Computed values

At the PET-MAD-S 1.6 (machine-learned potential) level, ordered In0.2Ga0.8As0.2Sb0.8 in Cm, No. 8 shows a bulk modulus of 49 GPa.
At the BLYP level, Nb6Mo5Ge in C2/m, No. 12 shows a density of states within about 0.4 eV of the Fermi level of 0.652 states/eV per atom.
At the r2SCAN level, K7RbPd4S4Se4 in P1 (remark: doubtful) shows a hole mass (harmonic mean over directions) of 2.065 m_e.
At the SOGGA level, Sb3As5Se12 in Pm, No. 6 shows a mean electron mass of 0.33 electron masses.
According to r2SCAN, the (010) surface of LuPtAl in Pnma (8.7 Å film) has a theoretical band gap of 0.00 eV.
At the HSE06 level, platinum substituting for nickel (next to 12 Ni) in CrNi3 in P4/mmm, No. 123 (1 in 27) shows a density of states within about 0.4 eV of the Fermi level of 0.797 states/eV per atom.
At the PBEsol level, MgSO4 in I41/amd, No. 141 shows an energy of formation of -1.98 eV per atom. Experiment gives MgSO4 (Cmcm) a formation enthalpy of -2.2195 eV/atom (298 K).
At the PBEsol level, indium substituting for aluminum in Ga2AlN2As in Imm2, No. 44 (1 in 5) shows a density of states within about 0.4 eV of the Fermi level of 0.110 states/eV per atom.
According to r2SCAN, a (10-10)-oriented Sc2S surface in P63/mmc, No. 194 (14.8 Å film) has a density of states within about 0.2 eV of the Fermi level of 1.259 states/eV per atom.
According to HSE06, a (110)-oriented zircon-type ScAsO4 surface (7.1 Å film) has a theoretical band gap of 5.22 eV.
At the r2SCAN level, Bi substituting for Si in Ti5Si3 in P63/mcm (1 in 18) shows a density of states within about 0.4 eV of the Fermi level of 0.663 states/eV per atom.
According to DD-r²SCANH, Mg2PN3 in Cmc21 has a theoretical widest gap near the Fermi level of 6.226 eV and a theoretical gap between filled and empty levels of 6.226 eV. Experiment gives Mg2PN3 (Cmc21) a band gap of 5.0 eV (powder, diffuse reflectance).
At the HSE06 level, BaZnSi in P63/mmc, No. 194 shows a theoretical band gap of 0.00 eV.
At the PBEsol level, MgIn2Se4 in I-42m, No. 121 shows a volume of 27.7 Å³ per atom.
At the r2SCAN level, a (001)-oriented Au5Zn2Al2 surface in C2/m, No. 12 (5.2 Å film) shows a mean distance to the nearest neighbour of 2.575 Å, a distance between the film's outermost nuclei of 3.128 Å and a shortest distance between two atoms of 2.523 Å.
According to r2SCAN, a (101)-oriented Y3PdCu2 surface in P4/mmm, No. 123 (9.8 Å film) has a surface energy of 1.42 J/m².